ordered Ta0.5Nb0.5C [P4/mmm] was studied in DFT (PBEsol) (remark: without LO-TO splitting), where its highest zone-center phonon frequency equals 623 cm-1. Li2O [Fm-3m] (+2.25% shear strain between [001] and [110]) was studied in WC (remark: without LO-TO splitting), where its highest zone-center phonon frequency equals 546 cm-1. As measured, unstrained Li2O (antifluorite, Fm-3m) has a highest zone-centre phonon of 520 cm⁻¹ (powder, Raman spectroscopy). Within PET-OMAD-S (machine-learned potential), Hg3Zr [Pm-3m] (remark: without LO-TO splitting) is found to have a highest zone-center phonon frequency of 140 cm-1. Within PET-MAD-S 1.6 (machine-learned potential), Zr2P2S [P-3m1] (remark: without LO-TO splitting) is found to have a highest zone-center phonon frequency of 326 cm-1. Within PET-OMAD-S (machine-learned potential), fergusonite LaNbO4 (remark: without LO-TO splitting) is found to have a highest zone-center phonon frequency of 760 cm-1. Experimentally, it has a highest zone-centre phonon of 803.4 cm⁻¹ (monoclinic fergusonite, powder, 300 K, Raman spectroscopy). Within PET-MAD-S 1.6 (machine-learned potential), AlTaCN [P3m1] (remark: without LO-TO splitting) is found to have a highest zone-center phonon frequency of 772 cm-1. ordered AgIn0.5Ga0.5 [P4/mmm] was studied in SevenNet-0 (machine-learned potential) (remark: doubtful: it relaxed to a cell whose proportions differ from the given one's by over 8%; without LO-TO splitting), where its highest zone-center phonon frequency equals 119 cm-1. KO [P63/mmc] was studied in DFT (PBEsol) (remark: without LO-TO splitting), where its highest zone-center phonon frequency equals 808 cm-1. As measured, KO (Cmce) has a highest zone-centre phonon of 762 cm⁻¹ (powder, Raman). Within DFT (PBEsol), cubic BaF2 [Fm-3m] (-1.5% uniaxial strain along [110]) (remark: without LO-TO splitting) is found to have a highest zone-center phonon frequency of 248 cm-1. Measurements on unstrained BaF2 (fluorite, Fm-3m) find a highest zone-centre phonon of 240.9 cm⁻¹ (single crystal, 300 K, Raman spectroscopy). rock-salt CsF was studied in PET-OMAD-S (machine-learned potential) (remark: without LO-TO splitting), where its highest zone-center phonon frequency equals 112 cm-1. In experiments on CsF (Fm-3m), the highest zone-centre phonon is 127 cm⁻¹ (film, far-infrared transmission). rock-salt AsLa [Fm-3m] was studied in r2SCAN meta-GGA (remark: without LO-TO splitting), where its highest zone-center phonon frequency equals 121 cm-1. Within PET-OMAD-S (machine-learned potential), MoP [I41md] (remark: without LO-TO splitting) is found to have a highest zone-center phonon frequency of 409 cm-1. In the lab, MoP (P-6m2) shows a highest zone-centre phonon of 409 cm⁻¹ (single crystal, Raman at room temperature). MoNi [Pm-3m] was studied in DFT (PBEsol) (remark: without LO-TO splitting), where its highest zone-center phonon frequency equals 58 cm-1. Within DFT (PBEsol), cubic SrF2 [Fm-3m] (at 20 GPa) (remark: without LO-TO splitting) is found to have a highest zone-center phonon frequency of 378 cm-1. Measurements on SrF2 (fluorite, Fm-3m) at ambient pressure find a highest zone-centre phonon of 383 cm⁻¹ (300 K). AsV [P63/mmc] was studied in DFT (PBEsol) (remark: without LO-TO splitting), where its highest zone-center phonon frequency equals 310 cm-1. CSiVZr [P4/mmm] was studied in MACE-MPA-0 (machine-learned potential) (remark: without LO-TO splitting), where its highest zone-center phonon frequency equals 429 cm-1. VO [Pm-3m] (on the lattice of NbO) was studied in DFT-LDA (remark: without LO-TO splitting), where its highest zone-center phonon frequency equals 386 cm-1. Within PET-MAD-S 1.6 (machine-learned potential), CHfTa [P3m1] (remark: without LO-TO splitting) is found to have a highest zone-center phonon frequency of 568 cm-1. Within PET-OMAD-S (machine-learned potential), ε-H2Zr [I4/mmm] (remark: without LO-TO splitting) is found to have a highest zone-center phonon frequency of 1252 cm-1. B2 YZn (+3% uniaxial strain along [001], other dimensions held) was studied in r2SCAN meta-GGA (remark: without LO-TO splitting), where its highest zone-center phonon frequency equals 140 cm-1. Within r2SCAN meta-GGA, MoNb [Pm-3m] (remark: without LO-TO splitting) is found to have a highest zone-center phonon frequency of 255 cm-1. wurtzite BP [P63mc] was studied in DFT (PBEsol) (remark: without LO-TO splitting), where its highest zone-center phonon frequency equals 808 cm-1. Experimentally, BP (zinc blende, F-43m) has a highest zone-centre phonon of 794 cm⁻¹ (300 K, Raman scattering). Within DFT (PBEsol), CuI [Cmcm] (remark: without LO-TO splitting) is found to have a highest zone-center phonon frequency of 149 cm-1. Experiment gives CuI (F-43m) a highest zone-centre phonon of 133 cm⁻¹ (single crystal, 80 K, Raman). Within DFT (PBEsol), KLiTe [P4/nmm] (+2% uniaxial strain along [001]) (remark: without LO-TO splitting) is found to have a highest zone-center phonon frequency of 337 cm-1. Within DFT (PBEsol), Ag2AlCu [P3m1] (remark: without LO-TO splitting) is found to have a highest zone-center phonon frequency of 303 cm-1. Within PET-OMat-S (machine-learned potential), BeS2Zn [P63mc] (remark: without LO-TO splitting) is found to have a highest zone-center phonon frequency of 614 cm-1. Ag2AuIn [P-3m1] was studied in r2SCAN meta-GGA (remark: without LO-TO splitting), where its highest zone-center phonon frequency equals 159 cm-1. rock-salt ClLi was studied in DFT (PBEsol) (remark: without LO-TO splitting), where its highest zone-center phonon frequency equals 207 cm-1. In the lab, ClLi (Fm-3m) shows a highest zone-centre phonon of 201 cm⁻¹ (film, far-infrared transmission). BaAlGeH [P3m1] (at 8 GPa) was studied in PBE+D3(BJ) (remark: without LO-TO splitting), where its highest zone-center phonon frequency equals 1268 cm-1. Experiment gives BaAlGeH (P3m1) at ambient pressure a highest zone-centre phonon of 1250 cm⁻¹ (powder, infrared and inelastic neutron scattering). ordered MoGe0.5Si1.5 [P4mm] was studied in DFT (PBEsol) (remark: without LO-TO splitting), where its highest zone-center phonon frequency equals 425 cm-1. Within DFT (PBEsol), AlNaSi [P4/nmm] (at 4 GPa) (remark: without LO-TO splitting) is found to have a highest zone-center phonon frequency of 425 cm-1. rock-salt CaTe [Fm-3m] was studied in PET-OMAD-S (machine-learned potential) (remark: without LO-TO splitting), where its highest zone-center phonon frequency equals 161 cm-1.